First-principles data

We ran hybrid DFT (HSE06) on double perovskite Cs2NaScF6 and found that its computed minimum direct band gap is 9.46 eV.
In experiments on LiOH·H2O (C2/m), the volume is 7.59 Å³/atom (diffraction). When LiOH·H2O (C2/m) is calculated with rev-vdW-DF2, the volume is 7.6 Å³/atom.
We ran DFT (r2SCAN) on a (10-11) slab of HfTa2B6 (P6/mmm) and found that its electron work function is 3.69 eV.
We ran hybrid DFT (HSE06) on CdAl4Sb4S (R3m) and found that its computed bandgap energy is 1.35 eV.
When Mn6C (Cmcm) is calculated with r²SCAN+DMFT at 600 K with a fixed double counting, paramagnetic, the DMFT spectral gap in the paramagnetic state is 0.0 eV, the largest equal-time local moment ⟨m_z²⟩^(1/2) from dynamical mean-field theory (DMFT) is 3.59 μB and the maximum persistent local magnetic moment along one axis in the paramagnetic state (DMFT) is 3.35 μB.
When CaPtGe (Pnma) is calculated with DFT (r2SCAN), the volumetric mass density is 8.69 g/cm³, the decomposition energy ΔEd (compound minus competing phases) is -20 meV atom⁻¹, the cohesive energy of the solid is 4.86 eV atom⁻¹ and the DOS(EF) is 0.41 per eV per atom.
We ran DFT (r2SCAN) on SmFe2H6 (P6/mmm) (remark: 4f moments left out) and found that its largest atomic magnetic moment is 2.04 μB, its spontaneous magnetization is 0.00 T, its magnitude of the spin polarization at the Fermi level is 0.00 % and its energy of the lowest non-ferromagnetic order relative to the ferromagnetic state is -33 meV per magnetic atom.
When MnFeCo2 (Fm-3m) is calculated with DFT (r2SCAN), the modulus of elasticity in shear is 125 GPa and the Young's modulus of elasticity is 310 GPa.
When Fe7Ga3 (C2/m) is calculated with r²SCAN+DMFT at 600 K with a fixed double counting, paramagnetic, the DMFT spectral gap in the paramagnetic state is 0.0 eV, the largest equal-time local moment ⟨m_z²⟩^(1/2) from dynamical mean-field theory (DMFT) is 2.43 μB and the maximum persistent local magnetic moment along one axis in the paramagnetic state (DMFT) is 2.01 μB.
When Ni2GaO4 (Fd-3m) is calculated with DFT (r2SCAN), the modulus of elasticity in shear is 52 GPa and the Young's modulus of elasticity is 144 GPa.
When a (111) slab of NbMo5 (Cmmm) is calculated with DFT (r2SCAN), the surface energy σ is 3.29 J/m2.
We ran DFT (r2SCAN) on the (20-1) surface of Sc2CuSi2 (C2/m) and found that its surface energy σ is 1.27 J/m2.
When a (11-20) slab of Fe2Co2Al (R-3m) is calculated with DFT (r2SCAN), the surface energy σ is 2.51 J/m2.
We ran DFT (r2SCAN) on Ca6Zn2N (Fm-3m) (remark: the magnetic order is undecided) and found that its largest atomic magnetic moment is 0.02 μB, its spontaneous magnetization is 0.04 T and its magnitude of the spin polarization at the Fermi level is 9 %.
We ran DFT (r2SCAN) on the (10-12) surface of TiWP2 (P-3m1) and found that its electron work function is 4.22 eV.
When Ni3Sn-type Mg3Cd is calculated with r²SCAN+rVV10, the volumetric mass density is 3.65 g/cm³, the decomposition energy ΔEd (compound minus competing phases) is -8 meV atom⁻¹, the cohesive energy of the solid is 1.77 eV atom⁻¹ and the DOS(EF) is 0.28 per eV per atom.
We ran DFT (r2SCAN) on a (110) slab of half-Heusler VFeSb and found that its electron work function is 4.51 eV.
Experiment gives CaTe (Fm-3m) an optical gap of 4.1 eV. We ran G0W0 with the Bethe-Salpeter equation (from r²SCAN) on rock-salt CaTe (Fm-3m) (remark: estimated for the indirect exciton, with the direct one at 4.18 eV) and found that its computed optical band gap (G0W0-BSE) is 3.03 eV.
We ran r²SCAN+U on Nb4VO12 (P1) and found that its volumetric mass density is 4.75 g/cm³ and its decomposition energy ΔEd (compound minus competing phases) is 49 meV atom⁻¹.
When double perovskite Ba2CaOsO6 is calculated with DFT (r2SCAN), the bulk modulus B0 is 125 GPa.
We ran r²SCAN+rVV10 on Ag2In2SeS3 (C2) and found that its modulus of elasticity in shear is 13 GPa and its Young's modulus of elasticity is 36 GPa.
We ran hybrid DFT (HSE06) on cubic spinel ZnIn2O4 and found that its computed minimum direct band gap is 2.97 eV and its computed electronic band gap Eg with SOC included is 2.95 eV.
We ran DFT (LDA) on Sr2FeAlO6 (P4/mmm) and found that its spin-spiral wave vector magnitude q from the generalized Bloch theorem is 0 ° per nm.
We ran r²SCAN+U on Li2CrO4 (R-3) and found that its modulus of elasticity in shear is 18 GPa and its Young's modulus of elasticity is 47 GPa.
We ran AMSET (on r²SCAN's bands) on Cd3Te2S (Imm2) (light: lamp, lifetime: 1, gap: HSE06, bands: semilocal) and found that its electron drift mobility in the PV cell is 477.4 cm² V⁻¹ s⁻¹ and its hole drift mobility in the PV cell is 65.3 cm² V⁻¹ s⁻¹.
Measurements on VBO3 (R-3c) find a saturation moment per atom of 0.362 μB (single crystal, static magnetisation). When calcite-type VBO3 (R-3c) is calculated with r²SCAN+U, the largest atomic magnetic moment is 1.61 μB, the spontaneous magnetization is 0.52 T and the energy of the lowest non-ferromagnetic order relative to the ferromagnetic state is 7 meV per magnetic atom.
We ran r²SCAN+rVV10 on the (101) surface of SiPN3 (Pmn21) and found that its surface energy σ is 1.67 J/m2.
We ran PBEsol+DMFT at 600 K, paramagnetic on FeInF6 (R-3) and found that its largest equal-time local moment ⟨m_z²⟩^(1/2) from dynamical mean-field theory (DMFT) is 4.83 μB, its maximum persistent local magnetic moment along one axis in the paramagnetic state (DMFT) is 4.81 μB and its paramagnetic DFT+DMFT gap is 6.54 eV.
When B10F12 (I4_1/a) is calculated with hybrid DFT (HSE06), the computed bandgap energy is 4.50 eV.
We ran DFT (r2SCAN) on Rh3AuZn4 (Pmmm) and found that its weight loss as zinc in the first decomposition step is 3.4 %.
We ran r²SCAN+U on LiGdMo2O8 (P2/c) and found that its bulk modulus B0 is 88 GPa.
We ran r²SCAN+rVV10 on CuGaSnS4 (I-4) and found that its magnetic moment is 0.00 μB/atom.